Calculated properties

Y2AlGaO6 (R3) by GGA-PBEsol -> mean electronic dielectric constant ε∞ 4.366, long-wavelength index of refraction (isotropic average) 2.089, extraordinary minus ordinary refractive index -0.062
ordered MoS0.5Se1.5 (P-6m2) by DFT-LDA -> calculated largest energy gap near the Fermi level 0.331 eV, calculated energy gap between occupied and unoccupied states 0.331 eV
Ga2NP (P3m1), S substituting for P, 1 in 9 by DFT-LDA (remark: doubtful: it includes the strain energy of another functional's geometry) -> substitution energy E_sub -0.90 eV
YAgSi (P-62m) by PET-MAD-S 1.6 (machine-learned potential) -> average volume per atom 20.1 Å^3/atom
WTe2, point defect Sb_Te in a sheet, under +1% of biaxial strain in its plane, 4.17% Sb by GGA-PBEsol -> height difference Δz between the highest and lowest atoms 3.767 Å, average distance from the dopant site to its 3 nearest neighbors 2.766 Å, areal strain based on area per atom 0.000 %
LiAsSe2 (C2/m), (110) surface, 16.2 Å film by PET-OMAD-S (machine-learned potential) -> surface energy 0.16 J/m²
galena (PbS), (110) surface plane, 10.4 Å film by SevenNet-l3i5 (machine-learned potential) -> surface energy 0.41 J/m²
luzonite-type InGa3P4 (P-43m) by GGA-PBEsol -> energy relative to the composition-weighted average of InP and GaP in their F-43m forms 20.48 meV/atom
Ir2B3 (C2/m), (100) surface, 5.2 Å film by r2SCAN meta-GGA -> N(E) within ~0.2 eV of EF 0.278 states/eV per atom
ZrSSe (C2/m), point defect Br_S, 1 in 12 by r2SCAN+D3(BJ) -> substitution energy E_sub 0.15 eV
K5Cl4Br (R-3m), Sr substituting for K (site 2 of 3), 20% Sr by PBE+D2 -> calculated largest energy gap near the Fermi level 3.291 eV, calculated energy gap between occupied and unoccupied states 0.000 eV
YScAl4N6 (Cm) by GGA-PBE -> total (electronic + ionic) dielectric constant 69.7
PdRuSi4 (R-3m), point defect As_Si (10-fold site), 25% As by GGA-PBE -> N(E) within ~0.4 eV of EF 0.365 states/eV per atom
SnSi5N8 (Pm), neutral Sn interstitial, 28-atom cell by GFN1-xTB (tight binding) (remark: doubtful) -> calculated largest energy gap near the Fermi level 1.518 eV
AlScGa4In2O12 (P1) by r2SCAN meta-GGA -> effective mass of electrons 0.29 m₀
ZrN, (10-10) film, about 8 Å thick, with Ti for the outermost Zr by GGA-PBE -> work function Φ 2.99 eV
AlSe (C2/m), sheet, 3 layers by rev-vdW-DF2 -> effective mass of electrons 0.39 m₀
wurtzite AlP, point defect Sn_Al, 1 in 18 by RPBE+D3 (remark: doubtful: it includes the strain energy of another functional's geometry) -> substitution energy E_sub 2.03 eV
PbSe, two-dimensional crystal by WC -> effective mass of electrons 0.12 m₀
ordered CdTe0.5S0.5 (P-4m2), point defect Va_Te^×, 32-atom cell, from the pure elements by GGA-PBE -> E_f 2.06 eV
PbSiAs2 (R3m) by SevenNet-0+D3(BJ) (machine-learned potential) -> E_f 0.07 eV per atom
2H-MoSe2 (P63/mmc), Fe substituting for Mo, 1 in 8 by PBE+D3(BJ) -> cell spin magnetic moment 2.002 μB, max. atomic spin moment ms 1.911 μB
α-Ge by vdW-DF-cx -> average volume per atom 22.7 Å^3/atom [measured: volume = 22.64 Å³/atom (298 K, diffraction)]
Cd3ZnMg2O6 (Cm), point defect Ag_Cd (site 2 of 3), 1 in 6 by DFT-LDA -> cell spin magnetic moment 0.917 μB, max. atomic spin moment ms 0.254 μB